DFT results

## Rb2PoI6 in I4/m
r2SCAN results
volume: 46 Å³/atom

## Mo2O3 in R-3c, +1% uniaxial strain along [11-20]
r2SCAN+SOC results
volume: 11 Å³/atom

## YScGa2N4 in P4mm
LC-ωPBE results
volume: 11 Å³/atom

## Ga2In3P2Sb3 in R3m, -1% uniaxial strain along [0001]
r2SCAN results
volume: 29 Å³/atom

## HgBe3S3Se in R3m
PBEsol results
volume: 17 Å³/atom

## Zn4SSe3 in P3m1
PBEsol results
volume: 22 Å³/atom

## Zn2Mg2SeTe3 in P-4m2
r2SCAN0 results
volume: 29 Å³/atom

## Ag4TiMg in Cmmm
HSE06 results
volume: 17 Å³/atom

## Ga2CaB2O7 in R32, at 2 GPa
r2SCAN results
volume: 13 Å³/atom

## zincblende AlN, -1.5% biaxial strain in the (001) plane
r2SCAN results
volume: 10 Å³/atom
observed: unstrained AlN (P63mc): volume = 10.43 Å³/atom (diffraction)

## AgRhMg4 in P4/mmm, at 1.5 GPa
HSE06 results
volume: 18 Å³/atom

## In2CuAgSeSTe2 in P1
PBEsol results
volume: 27 Å³/atom

## V4As2CN in P-3m1
N12 results
volume: 11 Å³/atom

## LiAu in P2_13
HSE06 results
volume: 15 Å³/atom

## ZnPd2Cu in Fm-3m, -1.6% biaxial strain in the (110) plane
CHGNet 0.3.0 (machine-learned potential) results
volume: 14 Å³/atom

## scheelite NbLaO4, -3% uniaxial strain along [001]
PBEsol results
volume: 14 Å³/atom
observed: unstrained NbLaO4 (C2/c): volume = 13.85 Å³/atom (diffraction)

## GeSb3 in R-3m
PBEsol results
volume: 27 Å³/atom

## AgInZrSe3 in P21/m
r2SCAN results
volume: 26 Å³/atom

## GaIn5AsPSb4 in Cm
vdW-DF3-opt1 results
volume: 31 Å³/atom

## In2SiGeO7 in P2_1
r2SCAN results
volume: 12 Å³/atom

## SrLiP in P-6m2, -2.4% biaxial strain in the (11-20) plane
SG4 results
volume: 21 Å³/atom

## PbGe9 in Cm
r2SCAN results
volume: 24 Å³/atom

## InAu3Sc4 in R-3m, at 3 GPa
vdW-DF3-opt2 results
volume: 19 Å³/atom

## L12 Pt3Ti in Pm-3m, at 4 GPa
HSE06 results
volume: 15 Å³/atom
observed: Pt3Ti (Pm-3m) at ambient pressure: volume = 14.80 Å³/atom (diffraction)

## γ-CuTi, +1.2% biaxial strain in the (100) plane
GAM results
volume: 15 Å³/atom
observed: unstrained CuTi (P4/nmm): volume = 14.22 Å³/atom (diffraction)

## Nb in R-3m
HSE06 results
volume: 18 Å³/atom
observed: Nb (Im-3m): volume = 17.98 Å³/atom (diffraction)

## Si11C in P3m1
r2SCAN results
volume: 19 Å³/atom

## LiRbH2I4 in I222
HISS results
volume: 35 Å³/atom

## Cu3AgSi2Se6 in P1
PET-OMat-S (machine-learned potential) results
volume: 22 Å³/atom

## Ag2MgBaTe2F2 in P4mm
PET-MAD-S 1.6 (machine-learned potential) results
volume: 22 Å³/atom

## Ge5Si2C in Cmm2
MS-B86bl results
volume: 19 Å³/atom

## GaRh7 in Fm-3m
r2SCAN+SOC results
volume: 14 Å³/atom